Computed values

With rev-vdW-DF2, we obtain for MoVS₄ (space group P-6m2, No. 187) a magnetic moment of 0.12 Bohr magnetons per atom.

Calculations on CaIrO2S (space group P4/mmm) with MACE-MPA-0 (machine-learned potential) yield a lowest zone-center optical phonon frequency (negative if imaginary) of -333.2 cm^-1.

Calculations on PtNi₃SiGe₃ (space group Pm, No. 6) with PW91 (remark: doubtful: it includes the strain energy of another functional's geometry) yield an E_f of -0.38 eV/atom.

With GGA-PBEsol, we obtain for GePb5 (space group I-4m2) (at 1 GPa) a density of states N(E) averaged over approximately EF ± 0.2 eV of 0.277 states/eV per atom.

With HSE06 hybrid DFT, we obtain for a two-dimensional (2D) nanosheet of SnHfS₂Se₂ (remark: doubtful) an electron affinity of 6.13 eV.

With Stillinger-Weber (force field), we obtain for 4H-zinc monosulfide (under biaxial strain of +0.5% in the (0001) plane) a mean atomic volume of 19.8 Å3/atom. Experiment gives unstrained ZnS (4-layer polytype, P63mc) a volume of 19.81 Å³/atom (diffraction).

Calculations on CaHfPd4P4 (space group C2/m) (+2% uniaxial strain along [010], other dimensions held) with GGA-PBE yield a density of states N(E) averaged over approximately EF ± 0.2 eV of 0.321 states/eV per atom, a strain-induced change in total energy of 4.244 meV per atom and a uniaxial stress (tension positive) of 3.997 GPa.

Calculations on Li₆CdCl₈ (space group Fm-3m, No. 225) with HSEsol yield a calculated band gap of 5.52 eV.

With GGA-PBE, we obtain for hexagonal PrH₃O₃ a calculated band gap of 0.31 eV.

With r²SCAN+rVV10, we obtain for WHfO4 (space group P-421m) a density of states N(E) averaged over approximately EF ± 0.4 eV of 0.319 states/eV per atom.

With GGA-PBE, we obtain for KYAg₈ (space group C2/m, No. 12) (under biaxial strain of -1.5% in the (001) plane) a maximum first-shell bond length around yttrium of 3.969 Å and a strain perpendicular to the (001) plane of 3.321 %.

With GGA-PBEsol, we obtain for SrCaNb2O6 (space group Fm-3m) a mean atomic volume of 12.8 Å3/atom.

With GGA-PBEsol, we obtain for CaZn₂P₂ (space group P-3m1, No. 164) (under biaxial strain of +2% in the (0001) plane) a strain perpendicular to the (0001) plane of -1.128 %.

With GGA-PBEsol, we obtain for HfZr₃TiN₅ (space group Cm, No. 8) (uniaxially strained by +2.4% along [001]) a calculated band gap of 0.00 eV.

With DFT-LDA, we obtain for Rb2Te (space group Fm-3m) a Poisson's ratio (Hill) of 0.329, a longitudinal sound speed in the polycrystalline material of 2.558 km/s, a shear sound speed (polycrystalline) of 1.292 km/s and a Debye temperature from elastic constants of 119.3 K.

With GGA-PBEsol, we obtain for α-Si3N4 (space group P31c) (-1% uniaxial strain along [1-100]) a strain-induced change in total energy of 1.101 meV per atom and a uniaxial stress (tension positive) of -3.288 GPa.

Calculations on ordered Mo₀.₅W₀.₅N (space group Pmm2, No. 25) with GGA-PBE (remark: doubtful: it includes the strain energy of another functional's geometry) yield an E_f of -0.21 eV/atom.

Calculations on ordered Sn₀.₅Si₀.₅O₂ (space group C222₁, No. 20) with GGA-PBEsol yield a mass per unit volume of 3.592 g cm⁻³, an avg. NN distance rNN of 1.688 Å, an a-axis length of 7.209 Å, a b lattice parameter of 7.233 Å, a c lattice constant of 7.475 Å and a ⟨dNN⟩ (Sn site, 4-fold coordination) of 1.945 Å.

Calculations on Ba2ZrTiO6 (space group Fm-3m) (-1.5% uniaxial strain along [110], other dimensions held) with AM05 yield a strain-induced change in total energy of 3.061 meV per atom and a uniaxial stress (tension positive) of -4.870 GPa.

Calculations on HfZrSnO₆ (space group P3m1, No. 156) with MACE-MPA-0 (machine-learned potential) yield a mean atomic volume of 11.2 Å3/atom.

Calculations on CrCS (space group Pmn2₁, No. 31) ((001)-plane biaxial strain: +1.6%, cell clamped out of plane) with DFT-LDA yield a calculated band gap of 0.00 eV.

With GGA-PBE, we obtain for In3PAs2 (space group P3m1) a bulk modulus B0 of 52 GPa.

With GGA-PBE, we obtain for CoNi₃Si₈ (space group C2/m, No. 12) (under biaxial strain of -0.75% in the (010) plane) a maximum first-shell bond length around silicon of 2.708 Å and a strain perpendicular to the (010) plane of 0.590 %.

With vdW-DF-cx, we obtain for HfTa₂ (space group Fd-3m, No. 227) (remark: without LO-TO splitting) a highest Γ-point phonon frequency of 238 cm^-1.